In experiments on La2Sb (I4/mmm), the volume is 32.32 Å³/atom (diffraction). Calculations on La2Sb (I4/mmm) with r2SCAN+rVV10 yield an average volume per atom of 32 Å^3/atom.
In the lab, Bi2Te3 (R-3m) shows a volume of 33.95 Å³/atom (diffraction). With r2SCAN+U+rVV10, we obtain for rhombohedral Bi2Te3 (R-3m) an average volume per atom of 35 Å^3/atom.
With DFT-HSE06, we obtain for tin niobium oxide (Sn2Nb2O7) (C2/m, no. 12) an average volume per atom of 15 Å^3/atom.
With r2SCAN+rVV10, we obtain for Ca8Tm4CuGa4Se20 (P1) (no spin) an average volume per atom of 24 Å^3/atom.